erlichmanite (OsS₂) was studied in LDA, where its theoretical band gap equals 0.0 eV. In experiments on it, the optical gap is 2.0 eV (300 K, direct).
Within r2SCAN+rVV10, the (110) surface of zinc-blende SiGe [F-43m] (3.9 Å film, hydrogen-capped) is found to have a theoretical band gap of 2.4 eV. Experimentally, Si0.5Ge0.5 (alloy, amorphous) has an optical gap of 1.43 eV (film, hydrogenated a-Si,Ge:H, about 50 at.% Ge, magnetron sputtered, Tauc plot).
Within PBE0@PBE, Cs₂GeF₆ [Fm-3m, #225] is found to have a theoretical band gap of 9.1 eV.
Within rev-vdW-DF2, a sheet of MoSeTe [Cm] (2 layers) is found to have a theoretical band gap of 1.0 eV.
MoCaO₄ [I4₁/amd, #141] was studied in PBEsol+U, where its theoretical band gap equals 3.7 eV. Experimentally, MoCaO4 (tetragonal scheelite, I41/a) has a band gap of 3.79 eV (powder, UV-vis diffuse reflectance).
Within PBE, a two-dimensional crystal of GaNaO₂ is found to have a theoretical band gap of 0.6 eV.
Within PBEsol, CaF₂ [Pnma, #62] is found to have a theoretical band gap of 7.3 eV. In experiments on CaF2 (fluorite, Fm-3m), the band gap is 12.0 eV.
The (110) surface of zinc-blende ZnS [F-43m] (7.6 Å film) was studied in HSE06+D3(BJ), where its theoretical band gap equals 3.7 eV. When bulk ZnS (sphalerite, F-43m) is measured, the band gap is 3.6 eV (at Γ).
the Ga₂InAs₃(010) surface [Imm2, #44] (film 12.5 angstroms in thickness) was studied in HSE03, where its theoretical band gap equals 1.2 eV.
the MoC(110) surface [F-43m, #216] (film 4.9 angstroms in thickness) was studied in PBEsol, where its theoretical band gap equals 0.0 eV. Experimentally, bulk MoC (phase not stated) has a band gap of 0 eV (a metal, no gap).
the NbYO₄(001) surface [P2/c, #13] (film 8.0 angstroms in thickness) was studied in HSE06@PBE, where its theoretical band gap equals 5.6 eV. Measurements on bulk NbYO4 (C2/c) find a band gap of 4.4 eV (transmittance).
Within PBE, the La₂Sb(100) surface [I4/mmm, #139] (film 4.7 angstroms in thickness) is found to have a theoretical band gap of 0.0 eV. In experiments on bulk La2Sb (I4/mmm), the band gap is 0 eV (a metal, no gap).